Ge4Ni2Pd (R-3m, no. 166), (0001)-plane biaxial strain: +3%
functional: DFT (r2SCAN)
remark: without LO-TO splitting
maximum zone-center phonon frequency (no LO-TO splitting): 266 cm⁻¹

Y4PAsBiSb (P2/m)
functional: MACE-MPA-0 (machine-learned potential)
remark: without LO-TO splitting
maximum zone-center phonon frequency (no LO-TO splitting): 238 cm⁻¹

GeMgO3 (P21/m, no. 11), (001)-plane biaxial strain: +3.6%
functional: SevenNet-0+D3(BJ) (machine-learned potential)
remark: without LO-TO splitting
maximum zone-center phonon frequency (no LO-TO splitting): 799 cm⁻¹
expt.: unstrained GeMgO3 (R-3): highest zone-centre phonon 719 cm⁻¹ (powder, 293 K, Raman spectroscopy)

Ag2CdS4Ti (I-4, no. 82), in the MgAg2TiS4 lattice
functional: DFT (PBEsol)
remark: without LO-TO splitting
maximum zone-center phonon frequency (no LO-TO splitting): 410 cm⁻¹

Al4As4MgSe (R3m, no. 160), in the CdAl4As4Se lattice
functional: DFT (PBEsol)
remark: without LO-TO splitting
maximum zone-center phonon frequency (no LO-TO splitting): 374 cm⁻¹

Pb3SeSnTe3 (P4/mmm, no. 123), (001)-plane biaxial strain: +2%
functional: DFT (r2SCAN)
remark: without LO-TO splitting
maximum zone-center phonon frequency (no LO-TO splitting): 122 cm⁻¹

Mg2ZnCdTe4 (Pm), -1.2% biaxial strain in the (001) plane
functional: DFT (PBEsol)
remark: without LO-TO splitting
maximum zone-center phonon frequency (no LO-TO splitting): 267 cm⁻¹

Na2PdS2 (Cmc21, no. 36)
functional: DFT (r2SCAN)
remark: without LO-TO splitting
maximum zone-center phonon frequency (no LO-TO splitting): 330 cm⁻¹

GeIn2Te4 (R-3m, no. 166), in the GeBi2Te4 lattice
functional: rVV10
remark: without LO-TO splitting
maximum zone-center phonon frequency (no LO-TO splitting): 138 cm⁻¹

C4Ti4V3Zr (R3m, no. 160)
functional: DFT (PBEsol)
remark: without LO-TO splitting
maximum zone-center phonon frequency (no LO-TO splitting): 732 cm⁻¹

CuTe2Y (R3m, no. 160), in the CuInTe2 lattice
functional: hybrid DFT (HSE06)
remark: without LO-TO splitting
maximum zone-center phonon frequency (no LO-TO splitting): 238 cm⁻¹

SSn6Te5 (P-3m1, no. 164), at 4 GPa
functional: PET-OMat-S (machine-learned potential)
remark: without LO-TO splitting
maximum zone-center phonon frequency (no LO-TO splitting): 196 cm⁻¹

Y3Zn2CdIn6 (C2/m)
functional: DFT (r2SCAN)
remark: without LO-TO splitting
maximum zone-center phonon frequency (no LO-TO splitting): 189 cm⁻¹

AsMo (P4/nmm, no. 129)
functional: DFT (r2SCAN)
remark: without LO-TO splitting
maximum zone-center phonon frequency (no LO-TO splitting): 262 cm⁻¹

MoN3Sc (Pmc21, no. 26)
functional: hybrid DFT (HSE06)
remark: without LO-TO splitting
maximum zone-center phonon frequency (no LO-TO splitting): 955 cm⁻¹

Al2LaPt2Zn (P-3m1, no. 164), in the MgLaPt2Al2 lattice
functional: DFT (r2SCAN)
remark: without LO-TO splitting
maximum zone-center phonon frequency (no LO-TO splitting): 291 cm⁻¹